Calculated properties

1. Mn4HgGaC2 (No. 187), magnetic moments reversed on every other (11-20) plane: PBEsol V/N 11.6 Å^3/atom
2. ScInAl2N4 (P4/mmm): r2SCAN V/N 10.4 Å^3/atom
3. HfTi3C3Si (No. 160): r2SCAN V/N 12.3 Å^3/atom
4. Mg2La3YO8 (No. 38): PBEsol V/N 12.9 Å^3/atom
5. rhombohedral LaAlO3, biaxially strained by +1% in the (10-10) plane: PET-OMat-S (machine-learned potential) V/N 11.3 Å^3/atom; vs experiment: unstrained LaAlO3 (R-3c): volume 10.85 Å³/atom (diffraction)
6. Ta2WTe3S3 (No. 8): r2SCAN+D3(BJ) V/N 22.8 Å^3/atom
7. VGaF3 (No. 221), biaxially strained by +1% in the (001) plane: SevenNet-0 (machine-learned potential) V/N 15.1 Å^3/atom
8. Sc3Cd2In (No. 123), biaxially strained by +2.4% in the (100) plane: BEEF-vdW V/N 22.9 Å^3/atom